Task: estimate the G0W0 with spin-orbit coupling result for Ba$_2$AgScO$_4$ (P4/mmm, No. 123).
Answer: calculated band-gap energy 3.34 eV

Task: estimate the r2SCAN result for the MgSb$_2$(PO$_4$)$_2$(OH)$_2$(1$\bar{1}$1) surface (P1, No. 1) (remark: may be polar).
Answer: γ$_{surf}$ 0.60 J m⁻²

Task: estimate the r2SCAN result for silver titanate (Ag$_2$TiO$_3$) (C2/c, No. 15).
Answer: ρ 6.48 g/cc, formation energy ΔE$_{cp}$ relative to the most competing phases 9 meV/atom and E$_{coh}$ per atom 4.88 eV/atom

Task: estimate the r2SCAN result for the RuCuBe$_2$(111) surface (P4/mmm, No. 123).
Answer: γ$_{surf}$ 2.50 J m⁻²

Task: estimate the r2SCAN result for TiTaN$_2$ (P4/mmm, No. 123).
Answer: calculated band-gap energy 0.00 eV

Task: estimate the r²SCAN+U result for Ca$_2$CrO$_4$ (Pnma, No. 62).
Answer: atomic volume 14.4 Å^3/atom

Q: What does r2SCAN give for Ta$_2$MnFe$_3$ (P6$_3$/mmc, No. 194)?
A: The mean formation energy of a set of vacancies is 2.43 eV.

Task: estimate the r²SCAN+rVV10 result for the ZnBeGe$_2$N$_4$(100) surface (Pc, No. 7) (remark: from the mean of two faces 0.6 eV apart).
Answer: ionisation potential from a semi-local functional 6.29 eV and semi-local DFT electron affinity (EA) 3.27 eV

Q: What does r²SCAN+rVV10 give for the (10-2) surface of alacranite (As8S9) (P2/c)?
A: The γ$_{surf}$ is 0.20 J m⁻².

Task: estimate the r²SCAN+rVV10 result for AuCu3-type YIn$_3$ (Pm$\bar{3}$m, No. 221).
Answer: atomic volume 24.1 Å^3/atom
Experimentally, YIn3 (Pm-3m) has a volume of 24.33 Å³/atom (diffraction).

Q: What does r²SCAN+U give for the Y$_7$AlCr$_8$Te$_8$O$_{48}$(1$\bar{1}$01) surface (P$\bar{1}$, No. 2) (remark: may be polar)?
A: The γ$_{surf}$ is 1.24 J m⁻².

Task: estimate the r2SCAN result for Sr$_2$Hf$_3$O$_8$ (C2/m, No. 12).
Answer: magnetization M 0.00 Bohr magnetons per atom